Relaxed structures from a DFT study of InGaZnO4 (R3m) with Ge on 11.1% of the Zn sites (1.4×10²¹ cm⁻³); crystal with Ga and Zn in separate layers, periodic array of neutral dopants, at the undoped r2SCAN lattice

They can include metastable forms, forms that only their symmetry keeps from distorting, and reference structures, such as a clean host or a free molecule. Many lattices were held, and may come from another functional.

A doped cell (9 Ga, 1 Ge, 9 In, 36 O and 8 Zn atoms), relaxed in r2SCAN on the undoped crystal's lattice:
63
Lattice="-4.966 8.6013 0 9.932 0 0 4.966 -0.9557 -8.5883" pbc="T T T"
Zn 9.917 1.922 -8.572
O 11.6 0.957 -8.053
O 3.375 3.913 -8.089
O 4.915 6.572 -8.095
O 8.317 0.872 -8.021
O 4.973 0.966 -8.04
O 10.022 3.841 -8.026
O 1.631 6.696 -8.029
O 8.274 6.674 -8.033
O 7.122 3.545 -7.834
O 6.581 7.639 -6.161
Ga 8.291 0.917 -6.06
Ga 4.959 0.954 -6.061
Ga 11.578 0.964 -6.079
O 3.309 1.938 -6.135
O 9.927 1.918 -6.096
Ga 9.972 3.833 -6.069
O 5.055 4.722 -6.131
O 1.711 4.778 -6.07
Ga 1.657 6.686 -6.062
Ga 8.27 6.706 -6.066
O 3.335 7.596 -6.075
O -0.001 7.652 -6.073
O 6.623 1.811 -5.969
Ga 6.738 3.745 -6.018
Ga 3.357 3.833 -6.043
Ga 4.973 6.637 -6.044
O 8.356 4.825 -5.918
O 8.304 0.934 -4.096
O 1.657 0.959 -4.131
O 4.925 0.982 -4.099
O 0.048 3.808 -4.1
O 3.338 3.831 -4.104
O 6.612 3.791 -4.099
O 1.638 6.694 -4.105
O 4.967 6.659 -4.109
O -1.702 6.76 -4.127
In 8.26 4.787 -3.148
In -0.029 7.688 -3.085
In 3.301 1.922 -3.021
In 6.623 1.897 -3.027
In 9.934 1.911 -3.032
In 1.658 4.785 -3.049
In 4.972 4.768 -3.007
In 3.306 7.641 -3.042
In 6.603 7.658 -3.033
O 3.286 0.013 -1.98
O 6.604 -0.01 -1.978
O 9.925 -0.003 -1.973
O 1.655 2.877 -1.976
O 4.966 2.867 -1.958
O 8.278 2.891 -1.996
O 3.3 5.739 -1.984
O 6.63 5.734 -2.006
O -0.106 5.792 -2.031
Ge 0.117 5.654 -0.083
Zn 9.918 0.011 -0.005
Zn 1.701 2.8 -0.011
Zn -1.646 2.879 -0.029
Zn 3.391 5.735 -0.025
Zn -3.291 5.767 -0.05
Zn -1.682 8.57 -0.029
Zn 1.646 8.592 -0.004
